DFT results

Sr2SnO2SeS (Cm), (100) plane strained biaxially by -0.5%
functional: r2SCAN meta-GGA
a-axis length: 12.18 Å
lattice parameter b: 3.872 Å
cell parameter along the c axis: 7.136 Å
crystallographic density Dx: 5.026 g/cm³
average nearest-neighbour interatomic distance: 2.318 Å
minimum distance from Sn to its nearest neighbors: 1.984 Å

BaAgBr6 (R-3m)
functional: PET-MAD-S 1.6 (machine-learned potential)
wavenumber of the lowest-lying optical phonon at the Brillouin zone centre (negative if imaginary): -52.70 1/cm

AgFeI4 (I-4)
functional: MACE-MPA-0 (machine-learned potential)
remark: not the ground state
G_Hill: 3.61 GPa
Young's modulus (Voigt–Reuss–Hill average): 8.94 GPa
elastic constant C11: 9.51 GPa
elastic constant C12: 2.68 GPa
elastic constant C13: 4.40 GPa
elastic constant C33: 9.50 GPa

2H-vanadium(IV) sulfide (P63/mmc)
functional: BEEF-vdW
remark: without LO-TO splitting
highest optical phonon frequency at Γ: 422 1/cm
measured: VS2 (P-3m1): highest zone-centre phonon 390 cm⁻¹ (powder, 5 K, far-infrared absorption in a CsI pellet)

TiNbCr4 (F-43m)
functional: revTPSS
formation enthalpy: -0.07 eV atom⁻¹

LiRuF6 (P312)
functional: PBEsol+U
maximum local spin moment: 1.964 μ_B

TaZr2TiN4 (Pmm2)
functional: SevenNet-l3i5 (machine-learned potential)
formation enthalpy: -1.54 eV atom⁻¹

V4N (Cmmm)
functional: MS-PBEl
atomic volume: 11.8 Å3/atom

delafossite CuGaO2 (R-3m), -0.5% biaxial strain in the (10-10) plane
functional: DFT-LDA
wavenumber of the lowest-lying optical phonon at the Brillouin zone centre (negative if imaginary): 122.5 1/cm

scheelite-type BaMoO4 (I41/a)
functional: r2SCAN meta-GGA
maximum zone-centre phonon frequency ω_max of the modelled cell: 907.6 1/cm

Zr2RuRh (Fm-3m)
functional: DFT-LDA
density of states N(E) averaged over approximately EF ± 0.2 eV: 0.772 states/eV per atom
⟨vF⟩: 3.851 10⁵ m/s

HfFe4Pd (F-43m), shear strain of +4.5% between the [110] and [001] directions
functional: r²SCAN+rVV10
net spin moment: 1.59 μ_B/atom